DFT results

α-ThSi2-type ytterbium disilicide(112) surface by r2SCAN+rVV10 => surface energy 0.9 J/m2
LiOH [P-3m1], (01-12) surface by r2SCAN+rVV10 => surface energy 0.3 J/m2
Cs2NaRhI6 [#225] by HSE06 => computed least direct gap 1.45 eV
Y2NiIn [#63], H_{i} center by r²SCAN => binding energy of one added H atom 1.20 eV, volume that one added H atom takes up 0.2 Å³, change of the cell's net moment with one H atom added 1.98 μB
HfPd3 [#221] by PBE => formation energy -0.8 eV/atom; vs lab value: HfPd3 (P63/mmc): formation enthalpy -354 kJ/mol, or -0.917 eV per atom
SnClF (stannous chlorofluoride) [#129] by HSE06 => computed band gap 3.3 eV
Rb2LiYCl6 [#87] by r2SCAN+rVV10 => hole self-trapping energy 0.93 eV, depth of the self-trapped hole's level 2.91 eV
KCuNb2S4 [#156] by r²SCAN => computed band gap 0.2 eV
CsZn2AlS4 [Ima2] by HSE06 => computed band gap 4.5 eV
boron-doped germanium grown at 900 °C with a dopant concentration of 10^20.55 cm⁻³ by VASP (PBEsol) (remark: in holes, at the solubility limit) => log10 of the doping limit per cm³ 19.72
hexagonal lanthanum tribromide [#176], no spin by r²SCAN => volume 32 Å³/atom; vs lab value: LaBr3 (P63/m): volume 30.98 Å³/atom (diffraction)
GaSb doped to 10^19.5 cm⁻³ with zinc, grown at 700 °C in 10^−3 bar of hydrogen with the anion chemical potential a fraction 1 of the way from the anion-poor to the anion-rich limit, and subsequently annealed at 350 °C by HSE (33% exact exchange) with PBEsol spin-orbit shift => acceptor level 0.0106 eV
Pb2SnClF5 [P4mm] by HSE06+D3 => formation energy -2.2 eV/atom
Sr2LaCu4 [R-3m] by PBE => formation energy -0.2 eV/atom
CsLi4Pb2Cl13 [#1] by r2SCAN+rVV10 => formation energy -1.6 eV/atom
CsCaPt5Sb2 [#123] by r2SCAN+rVV10 => formation energy -0.6 eV/atom
Pd3Zn overlayer on Ag(111) (+1.5% strain, 110 °C) by our DFT code (PBE) => lowest exchange energy with the second layer -0.31 eV, M-CO stretch of atop CO 427 cm⁻¹, C-O stretch of atop CO 2050 cm⁻¹
HfO2: monoclinic HfO2 with 4 O added, structure a7abc1 by our DFT code (PBEsol) => energy from the start 0.60 eV
Ca6RuPt2 [#189] by r²SCAN => formation energy -0.5 eV/atom
RaPtSi [#187] by r²SCAN => net magnetic moment 0.0 μB/atom
GaAs, doped with 10^20.21 cm⁻³ Zn and 10^20.3 cm⁻³ Sb, grown at 1000 °C with anion share 0.7 and 10^−1 bar of hydrogen, annealed at 475 °C by VASP (PBEsol with hybrid band edges) => log10 of the holes per cm³ 20.11, acceptor level 0.0223 eV, log10 of the compensating charge per cm³ 19.47, supersaturation -0.127 eV
In2Ge3Te3O18 [#155] by r²SCAN => formation energy -1.4 eV/atom
La3BiO4Se3 [#38] by r²SCAN => density 6.71 g/cm³, energy above competing phases 25 meV/atom, cohesive energy 5.56 eV/atom
LaPt2Si2 [P4/nmm], (111) surface by r²SCAN => surface energy 1.3 J/m2
stannite Cu2HgGeS4 [#121] by r²SCAN => net magnetic moment 0.0 μB/atom
AuPbSn [#186] by PBEsol, harmonic (remark: relaxed again to a c axis 7% shorter than its try's) => lowest optical phonon at Γ (negative if imaginary) by PBEsol 42 cm⁻¹, highest phonon at Γ without the LO shift by PBEsol 120 cm⁻¹, lowest phonon among the waves that double the cell (negative if imaginary) by PBEsol -7 cm⁻¹, most imaginary phonon (negative, or 0 if there is none) by PBEsol -7 cm⁻¹, top of the phonon spectrum by PBEsol 128 cm⁻¹
LaPd2GeP [P4/mmm], (112) surface by learned potential, on a structure that it relaxed and DFT didn't => adsorption energy of C by a learned potential, which relaxed the structure 2.63 eV, adsorption energy of CH3 by a learned potential, which relaxed the structure 0.33 eV, adsorption energy of C less that of CH3 by a learned potential, which relaxed the structure 2.30 eV
SnF2 (tin difluoride) [#225] by r²SCAN => computed band gap 3.6 eV
RbGeI3 (rubidium germanium triiodide) [#33] by HSE06 => computed least direct gap 1.96 eV
TmPt2 [Fd-3m] by r²SCAN => density 17.02 g/cm³, energy above competing phases 70 meV/atom, states at Fermi level 0.56 per eV per atom
YTi6Rh3 [#51] by r²SCAN => volume 17 Å³/atom
HO–Si(NH)–S–Si–SH dimers at +0.5% strain by Quantum ESPRESSO (PBE, equivalent core) => N 1s shift -1.41 eV, Si 2p shift of the right atom 0.96 eV